PET-OMAD-S (machine-learned potential) predicts that MoVC2 [R-3m] (remark: without LO-TO splitting) has a highest-frequency Γ mode without LO–TO splitting of 704 cm⁻¹. GFN1-xTB (tight binding) predicts that cubic BAs [No. 216] (+3.6% uniaxial deformation along [111]) (remark: without LO-TO splitting) has a highest-frequency Γ mode without LO–TO splitting of 692 cm⁻¹. In experiments on unstrained BAs (zinc blende, F-43m), the highest zone-centre phonon is 697.7 cm⁻¹ (single crystal, Raman spectroscopy). DFT (PBEsol) predicts that NbMo [Cmme] (remark: without LO-TO splitting) has a highest-frequency Γ mode without LO–TO splitting of 251 cm⁻¹. DFT (PBEsol) gives rocksalt KCl [No. 225] (remark: without LO-TO splitting) a highest-frequency Γ mode without LO–TO splitting of 139 cm⁻¹. Experiment gives it a highest zone-centre phonon of 145.4 cm⁻¹. PET-OMAD-S (machine-learned potential) gives half-Heusler LiZnP (6 GPa) (remark: without LO-TO splitting) a highest-frequency Γ mode without LO–TO splitting of 419 cm⁻¹. Experiment gives LiZnP (F-43m) at ambient pressure a highest zone-centre phonon of 363 cm⁻¹ (Raman scattering). SevenNet-l3i5 (machine-learned potential) predicts that TiTa3Al2C2 [No. 156] (remark: without LO-TO splitting) has a highest-frequency Γ mode without LO–TO splitting of 630 cm⁻¹. DFT (PBEsol) predicts that CrB-type VB [No. 63] (remark: without LO-TO splitting) has a highest-frequency Γ mode without LO–TO splitting of 800 cm⁻¹. r2SCAN meta-GGA gives TiTaAl2 [No. 123] (remark: without LO-TO splitting) a highest-frequency Γ mode without LO–TO splitting of 315 cm⁻¹. PET-OMAD-S (machine-learned potential) gives kotulskite (PdTe) [No. 194] (3 GPa) (remark: without LO-TO splitting) a highest-frequency Γ mode without LO–TO splitting of 202 cm⁻¹. DFT (PBEsol) predicts that wurtzite ZnSe [P63mc] (at 1 GPa) (remark: without LO-TO splitting) has a highest-frequency Γ mode without LO–TO splitting of 220 cm⁻¹. As measured, ZnSe (zinc blende, F-43m) at ambient pressure has a highest zone-centre phonon of 205 cm⁻¹ (powder, 300 K, Raman scattering). DFT (PBEsol) predicts that Ti2NbRu3 [No. 123] (remark: without LO-TO splitting) has a highest-frequency Γ mode without LO–TO splitting of 325 cm⁻¹. PET-MAD-S 1.6 (machine-learned potential) predicts that fluorite-type CoSi2 [Fm-3m] (-1% uniaxial strain along [110]) (remark: without LO-TO splitting) has a highest-frequency Γ mode without LO–TO splitting of 318 cm⁻¹. DFT (PBEsol) gives TiIrAl2 [No. 119] (remark: without LO-TO splitting) a highest-frequency Γ mode without LO–TO splitting of 374 cm⁻¹. DFT (PBEsol) gives Ru3Pt [No. 187] (remark: without LO-TO splitting) a highest-frequency Γ mode without LO–TO splitting of 288 cm⁻¹. DFT (PBEsol) gives CdO [No. 225] (remark: without LO-TO splitting) a highest-frequency Γ mode without LO–TO splitting of 253 cm⁻¹. Experiment gives it a highest zone-centre phonon of 262 cm⁻¹ (rocksalt, infrared measurements). DFT (PBEsol) gives ordered Ga0.5Al0.5As [No. 115] (with the lattice vectors of GaAlP2) (remark: without LO-TO splitting) a highest-frequency Γ mode without LO–TO splitting of 415 cm⁻¹. DFT (PBE) predicts that WV2Ru [Fm-3m] (remark: without LO-TO splitting) has a highest-frequency Γ mode without LO–TO splitting of 260 cm⁻¹. PET-OMat-S (machine-learned potential) gives Ti2NbCN2 [No. 156] (remark: without LO-TO splitting) a highest-frequency Γ mode without LO–TO splitting of 628 cm⁻¹. DFT (PBEsol) predicts that OsS2 [No. 136] (remark: without LO-TO splitting) has a highest-frequency Γ mode without LO–TO splitting of 520 cm⁻¹. DFT (PBEsol) gives W2RuAl5 [No. 123] (remark: without LO-TO splitting) a highest-frequency Γ mode without LO–TO splitting of 377 cm⁻¹. DFT (PBEsol) gives GaSb-I (remark: without LO-TO splitting) a highest-frequency Γ mode without LO–TO splitting of 220 cm⁻¹. Measurements on GaSb (F-43m) find a highest zone-centre phonon of 226 cm⁻¹ (by Raman scattering, on a bulk sample). DFT (PBEsol) gives perovskite-type Sc3InB (remark: without LO-TO splitting) a highest-frequency Γ mode without LO–TO splitting of 458 cm⁻¹. DFT (PBEsol) gives α-Hf (1.5 GPa) (remark: without LO-TO splitting) a highest-frequency Γ mode without LO–TO splitting of 110 cm⁻¹. PET-OMAD-S (machine-learned potential) gives ZnTe [F-43m] (remark: without LO-TO splitting) a highest-frequency Γ mode without LO–TO splitting of 184 cm⁻¹. Experimentally, ZnTe (F-43m) has a highest zone-centre phonon of 177 cm⁻¹ (zinc blende, single crystal, 300 K, off-resonance Raman).